Calculated properties

formula, symmetry, system, method, remark, result, experiment
PdCd2, P-3m1, -, SevenNet-0 (machine-learned potential), without LO-TO splitting, highest Γ-point phonon frequency 156 cm⁻¹, -
intermetallic Ni2CuAl, No. 123, -, DFT (r2SCAN), -, formation energy per atom -0.39 eV atom⁻¹, "Ni2CuAl (alloy, Pm-3m): formation enthalpy -155.6 kJ/mol (high-temperature direct reaction calorimetry)"
PdSi2P3, No. 44, -, MACE-MPA-0 (machine-learned potential), without LO-TO splitting, highest Γ-point phonon frequency 408 cm⁻¹, -
B1 CdS, -, +0.5% uniaxial strain along [110], DFT (r2SCAN), -, strain-induced change in total energy 0.094 meV atom⁻¹; uniaxial stress (tension positive) 0.488 GPa, -
Zn4STe3, No. 156, -, r2SCAN+D3(BJ), -, computed lowest direct bandgap 0.924 eV, -
magnetite (Fe3O4), Fd-3m, -, AM05, -, density of states within about 0.4 eV of the Fermi energy 1.087 states/eV per atom; degree of spin polarisation around EF -25.39 %, -
BeHgS2 (beryllium mercury sulfide), No. 8, +1.5% biaxial strain in the (001) plane, M06-2X, -, computed lowest direct bandgap 4.588 eV, -
SbF3, Ama2, -, BEEF-vdW, -, lowest optical phonon frequency at Γ (imaginary shown as negative) 53.63 cm⁻¹, -
SrTe2O6, R3, -, r2SCAN+D3(BJ), -, CBM effective mass 1.52 mₑ, -
AlBiSe2 (aluminum bismuth selenide), No. 15, on the lattice of AlBiS2, DFT (PBEsol), -, density of states within about 0.4 eV of the Fermi energy 0.120 states/eV per atom; maximum phonon frequency at Γ (simulation cell) 423.8 cm⁻¹, -
Ba2SiGeO6, No. 225, -, MS0, -, formation energy per atom -2.46 eV atom⁻¹, -
Ti3NiPd2Ge3 (titanium nickel palladium germanide), No. 38, +3% uniaxial strain along [100], MACE-MPA-0 (machine-learned potential), without LO-TO splitting, highest Γ-point phonon frequency 256 cm⁻¹, -
Hg2Cd4STe5, No. 156, +2% biaxial strain in the (0001) plane, DFT (PBEsol), without LO-TO splitting, highest Γ-point phonon frequency 258 cm⁻¹, -
Ba2LaNbO6, I4/m, -1.6% uniaxial strain along [100], DFT (r2SCAN), -, strain-induced change in total energy 1.672 meV atom⁻¹; uniaxial stress (tension positive) -2.078 GPa, -
MgCdSe2, R3m, -, SOGGA, -, computed band gap 1.27 eV, -
Yb2BiTe (ytterbium bismuth telluride), No. 166, -, SevenNet-l3i5 (machine-learned potential), -, Voigt–Reuss–Hill shear modulus 9.08 GPa; Young's modulus (Voigt–Reuss–Hill average) 24.90 GPa; elastic stiffness c11 37.76 GPa; elastic stiffness c12 22.21 GPa; elastic stiffness c13 34.13 GPa; elastic stiffness c33 59.69 GPa, -
Pb2NbO4 (lead niobium oxide), No. 139, -, DFT (r2SCAN), doubtful: two programs disagree under PBEsol, c lattice constant 13.18 angstrom, -
Al4TeSeS2, No. 160, at 1 GPa, evGW0@PBEsol, -, computed lowest direct bandgap 2.204 eV, -
RbCsGaF5 (rubidium cesium gallium fluoride), No. 47, -, hybrid DFT (HSE06), -, computed lowest direct bandgap 7.931 eV, -
GaInAs2O8, No. 71, -, HISS, -, bulk modulus B0 229 GPa, -
InAlO3 (indium aluminum oxide), No. 160, -, DFT-LDA, -, lowest optical phonon frequency at Γ (imaginary shown as negative) 183.4 cm⁻¹, -
CoP2O6, P-31m, -, TPSSh, not the ground state, mean atomic volume 8.7 Å³/atom, CoP2O6 (C2/c): volume 11.84 Å³/atom (diffraction)
MgZnPb2Br8 (magnesium zinc lead bromide), No. 12, -, HSE06+D3(BJ), -, CBM effective mass 0.56 mₑ, -
intermetallic MgPd2Sn, No. 225, -, BEEF-vdW, -, density of states within about 0.2 eV of the Fermi energy 0.367 states/eV per atom; average band velocity magnitude at EF 9.392 10⁵ m/s, -